First-principles data

Compound & Space group & System & Method & Result & measured \\
\hline
TiRu$_2$Al & #123 & +1% uniaxial strain along [001] & PBE+SOC & density of electronic states g(E) within roughly 0.2 eV on either side of the Fermi level 0.611 states/eV per atom; ⟨v$_F$⟩ 3.825 10⁵ m/s & - \\
PbSn$_3$O$_4$ & #8 & - & PBE0@PBE & calculated band gap E$_g$ 2.79 eV & - \\
cubic CsHgCl$_3$ & - & -0.75% uniaxial strain along [110] & DFT-PBE & atomic volume 31.4 Å³/atom & unstrained CsHgCl3 (Pm-3m): volume 32.20 Å³/atom (diffraction) \\
AgAlGe & #216 & - & DFT (LDA) & density of electronic states g(E) within roughly 0.2 eV on either side of the Fermi level 0.233 states/eV per atom; ⟨v$_F$⟩ 8.469 10⁵ m/s; elastic tensor component C$_{11}$ 86.93 GPa; elastic tensor component C$_{12}$ 82.60 GPa; elastic tensor component C$_{44}$ -3.91 GPa & - \\